{"formula": "Co4RhNiAl6", "sg": "Imm2", "case": "+1% uniaxial strain along [001]", "xc": "DFT (PBEsol)", "magnetic moment [Bohr magnetons per atom]": 0.06}
{"formula": "mercury zinc telluride Hg5Zn2Te7", "sg": "R-3m", "xc": "BEEF-vdW", "calculated band gap [eV]": 0.00}
{"formula": "Nb2WMo5", "sg": "Imm2", "xc": "DFT (PBEsol)", "mean atomic volume [Å^3/atom]": 15.9}
{"formula": "YAs", "sg": "Pm-3m", "case": "on the lattice of YSb", "xc": "MS2", "calculated band gap [eV]": 0.00}
{"formula": "RbKTiCl6", "sg": "I-4", "case": "on the lattice of RbKZrCl6", "xc": "PET-OMAD-S+D3(BJ) (machine-learned potential)", "G_VRH [GPa]": 6.82, "VRH Young's modulus [GPa]": 16.86, "C11 [GPa]": 26.47, "C12 [GPa]": 3.09, "C13 [GPa]": 6.70, "C33 [GPa]": 13.07}
{"formula": "lead tin magnesium telluride PbSn2Mg2Te5", "sg": "I4mm", "case": "uniaxially strained by +1% along [110]", "xc": "r2SCAN meta-GGA", "calculated minimum direct band gap [eV]": 0.814}
{"formula": "scandium gallium aluminum nitride Sc3Ga2Al2N7", "sg": "R3m", "xc": "r2SCAN meta-GGA", "conduction-band effective mass [m_0]": 0.45}
{"formula": "CuAl3P2Te2", "sg": "P-4m2", "xc": "PBEsol+U+SOC", "mean atomic volume [Å^3/atom]": 23.6}
{"formula": "lead tin sulfide Pb7SnS8", "sg": "Fm-3m", "xc": "r2SCAN meta-GGA", "remark": "doubtful: the gap is so narrow that the bands may be inverted", "conduction-band effective mass [m_0]": 0.14}
{"formula": "Mg4La4BiP3O2", "sg": "Amm2", "xc": "r2SCAN meta-GGA", "bulk elastic modulus [GPa]": 82}
{"formula": "rubidium indium titanium chloride RbIn2TiCl6", "sg": "R3", "case": "+0.75% (0001) biaxial strain", "xc": "AM05", "magnetic moment [Bohr magnetons per atom]": 0.10}
{"formula": "intermetallic Ba4Pd", "sg": "Fdd2", "xc": "MACE-MPA-0 (machine-learned potential)", "lowest zone-center optical phonon frequency (negative if imaginary) [cm^-1]": 29.62}
{"formula": "intermetallic Pt4Ag3Sn", "sg": "I4/mmm", "case": "+1.2% (110) biaxial strain", "xc": "HSE06 hybrid DFT", "remark": "doubtful: the k-mesh, or the interpolation on it, may be too coarse", "near-Fermi-level density of states (DOS, window half-width ≈ 0.2 eV) [states/eV per atom]": 0.317}
{"formula": "intermetallic Pt8Al", "sg": "I4/mmm", "xc": "SevenNet-0 (machine-learned potential)", "G_VRH [GPa]": 34.24, "VRH Young's modulus [GPa]": 97.47, "C11 [GPa]": 264.7, "C12 [GPa]": 176.9, "C13 [GPa]": 197.7, "C33 [GPa]": 231.3}
{"formula": "intermetallic Mo4W5", "sg": "P-3m1", "xc": "PET-OMAD-S (machine-learned potential)", "G_VRH [GPa]": 108.3, "VRH Young's modulus [GPa]": 287.9, "C11 [GPa]": 421.6, "C12 [GPa]": 207.1, "C13 [GPa]": 212.4, "C33 [GPa]": 418.4}
{"formula": "Ga2GeN", "sg": "P63/mmc", "case": "at 6 GPa", "xc": "r2SCAN meta-GGA", "near-Fermi-level density of states (DOS, window half-width ≈ 0.2 eV) [states/eV per atom]": 0.296}
{"formula": "Ga4AsBi3", "sg": "P-43m", "xc": "TASK", "near-Fermi-level density of states (DOS, window half-width ≈ 0.2 eV) [states/eV per atom]": 0.016}
{"formula": "intermetallic Ag2Cu5", "sg": "I4/mmm", "xc": "optB88-vdW", "near-Fermi-level density of states (DOS, window half-width ≈ 0.2 eV) [states/eV per atom]": 0.287}
{"formula": "Hf4Pt4InGaSb2", "sg": "I-4", "xc": "r2SCAN meta-GGA", "formation energy [eV atom⁻¹]": -1.07}
{"formula": "Zn2SnSiAs4", "sg": "I-42m", "xc": "PET-MAD-S 1.6 (machine-learned potential)", "mean atomic volume [Å^3/atom]": 23.3}
{"formula": "molybdenum tungsten iridium germanide MoWIr6Ge8", "sg": "R3", "case": "at 4 GPa", "xc": "SevenNet-l3i5 (machine-learned potential)", "mean atomic volume [Å^3/atom]": 14.8}
{"formula": "intermetallic YHfPt6", "sg": "Cmmm", "case": "chemically ordered, Cmmm", "xc": "r2SCAN meta-GGA", "calculated band gap [eV]": 0.00}
{"formula": "intermetallic ReRu3Co2", "sg": "Amm2", "xc": "mTASK", "near-Fermi-level density of states (DOS, window half-width ≈ 0.2 eV) [states/eV per atom]": 0.933}
{"formula": "MgV2O4", "sg": "I41/amd", "case": "at 10 GPa", "xc": "N12", "mean atomic volume [Å^3/atom]": 9.7, "experimental value": "MgV2O4 (Fd-3m) at ambient pressure: volume 10.66 Å³/atom (diffraction)"}
{"formula": "copper zinc zirconium selenide Cu2ZnZrSe4", "sg": "I-42m", "xc": "DFT (PBEsol)", "formation energy [eV atom⁻¹]": -0.59}
{"formula": "AgPbSeF", "sg": "P4/nmm", "case": "+2% (001) biaxial strain", "xc": "r2SCAN meta-GGA", "calculated band gap [eV]": 1.49}
{"formula": "MgZnPbMnO6", "sg": "R3", "xc": "r2SCAN meta-GGA", "a [angstrom]": 5.220, "cell parameter along the c axis [angstrom]": 13.80, "ρ_calc [g cm⁻³]": 6.850, "avg. NN distance rNN [angstrom]": 1.958}
{"formula": "lead cadmium tin telluride Pb3CdSnTe5", "sg": "R3m", "case": "+1.6% (0001) biaxial strain", "xc": "HSE06 hybrid DFT", "calculated band gap [eV]": 0.90}
{"formula": "hexagonal CsNiF3", "case": "antiferromagnetic order between adjacent (0001) planes", "xc": "PBEsol+SOC", "largest local spin magnetic moment μ_spin [Bohr magnetons]": 1.638, "largest magnitude of the atomic orbital moment μL [Bohr magnetons]": 0.143, "experimental value": "CsNiF3 (P63/mmc): ordered moment 2.26 μB (for Ni, neutron diffraction)"}
{"formula": "platinum copper germanide Pt3CuGe6", "sg": "R-3m", "xc": "mBEEF", "calculated band gap [eV]": 0.00}
{"formula": "Cs3H2F", "sg": "Immm", "xc": "PET-MAD-S 1.6 (machine-learned potential)", "θD^el [K]": 151.0}
{"formula": "iridium germanide IrGe", "sg": "P63mc", "xc": "HSE06 hybrid DFT", "calculated band gap [eV]": 0.00, "experimental value": "IrGe (phase not stated): band gap 0 eV (a metal, no gap)"}